DFT results

With CHGNet 0.3.0 (machine-learned potential), we obtain for ZrCoBi (F-43m) (+4.5% biaxial strain in the (110) plane) a volume of 21 Å³ per atom.
With SevenNet-0 (machine-learned potential), we obtain for huntite-type LaFe3B4O12 (remark: not the ground state) a volume of 11 Å³ per atom. In experiments on it, the volume is 10.09 Å³/atom (diffraction).
Calculations on TiSn5N8 (F-43m) with PBEsol yield a volume of 13 Å³ per atom.
Calculations on Hf2NbTi2C5 (Imm2) (+1% biaxial strain in the (001) plane) with PBEsol yield a volume of 11 Å³ per atom.